Calculated properties

crystal, space group, system, theory, cell volume per atom [Å^3/atom], experimental value
rock salt PbTe, Fm-3m, uniaxial strain ε = +2.25% along [110], N12, 34.4, "unstrained PbTe (Fm-3m): volume = 33.36 Å³/atom (120 K, diffraction)"